Computed values

crystal  symmetry  functional  maximum aqueous decomposition free energy per cobalt atom between 1.23 and 1.8 V at pH 0 [eV]
CoTeO4  P21/c, No. 14  derived from a Pourbaix diagram (r²SCAN+U, with tabulated energies of ions and oxides)  0.56